DFT results

crystal; symmetry; case; functional; remark; result; measured
AgAu3Sn; C2/c; -; r2SCAN meta-GGA; -; electronic density of states near the Fermi level (within about 0.2 eV) 0.283 states/eV per atom; -
TaTi3C2Si2; Pmm2; at 3 GPa; DFT (PBEsol); -; average volume per atom 13 Å³/atom; -
Ag2PbVO4; P-6m2; -; r2SCAN meta-GGA; -; magnetization M 0.1 μB per atom; -
Pb5CdSn2S8; Cm; -; r2SCAN meta-GGA; -; "density 6.646 g/cm3; average nearest-neighbor distance ⟨dNN⟩ 2.773 angstrom; a-axis length 27.11 angstrom; b-axis length 4.164 angstrom; c lattice constant 7.297 angstrom; lattice angle β of the conventional cell 94.96 degrees"; -
GeSi13; Cm; at 0.5 GPa; r2SCAN meta-GGA; -; "a-axis length 16.78 angstrom; b-axis length 3.852 angstrom; c lattice constant 9.428 angstrom; density 2.573 g/cm3; average nearest-neighbor distance ⟨dNN⟩ 2.352 angstrom; d_min(Si–first shell) 2.346 angstrom"; -
TiCo; Pm-3m; +2% (110) biaxial strain, out-of-plane dimension fixed; MACE-MPA-0 (machine-learned potential); -; "strain-induced change in total energy 11.34 meV/atom; average in-plane stress (tensile positive) 6.566 GPa"; -
VCo3; P63/mmc; biaxially strained by -3% in the (10-10) plane; DFT (PBEsol); -; average volume per atom 10 Å³/atom; unstrained VCo3 (P6/mmm): volume 11.21 Å³/atom (diffraction)
CaCu2SiSe3Te; Cm; Cm-ordered, unlike-pair fraction 44%; r2SCAN meta-GGA; -; directionally averaged hole effective mass (harmonic mean) 0.544 m₀; -
Ga4In3N7; R3m; -; r2SCAN meta-GGA; -; calculated Eg 1.0 eV; -
COS; R3m; -; HSE06+D3; -; "calculated minimum vertical band gap 6.371 eV; GH 2.65 GPa; polycrystalline Young's modulus (Hill) 6.73 GPa; second-order elastic constant C11 7.78 GPa; second-order elastic constant C12 3.43 GPa; second-order elastic constant C13 0.66 GPa"; -
Pt6GeSi2; Fmmm; +1.6% (001) biaxial strain, out-of-plane dimension fixed; r2SCAN meta-GGA; -; "electronic density of states near the Fermi level (within about 0.2 eV) 0.253 states/eV per atom; strain-induced change in total energy 12.16 meV/atom; average in-plane stress (tensile positive) 7.497 GPa"; -
Pt5Ni; Cmmm; -; DFT-LDA; -; magnetization M 0.2 μB per atom; -
CdPb4Te2Se3; Cm; -; GFN1-xTB (tight binding); without LO-TO splitting; highest-frequency Γ mode without LO–TO splitting 168 cm^-1; -
CaCoS2O8; C2/m; +0.5% uniaxial strain along [100]; HSE06 hybrid DFT; -; "maximum atom-resolved spin moment 2.771 μB; strain-induced change in total energy 0.007 meV/atom; axial stress under uniaxial loading (tensile positive) 0.389 GPa"; -
SrNi2P2; I4/mmm; -1.2% biaxial strain in the (110) plane; SevenNet-l3i5 (machine-learned potential); -; "strain-induced change in total energy 1.183 meV/atom; average in-plane stress (tensile positive) -0.948 GPa"; -
FeCo3Zn4; P4/mmm; -; SevenNet-l3i5 (machine-learned potential); without LO-TO splitting; highest-frequency Γ mode without LO–TO splitting 300 cm^-1; -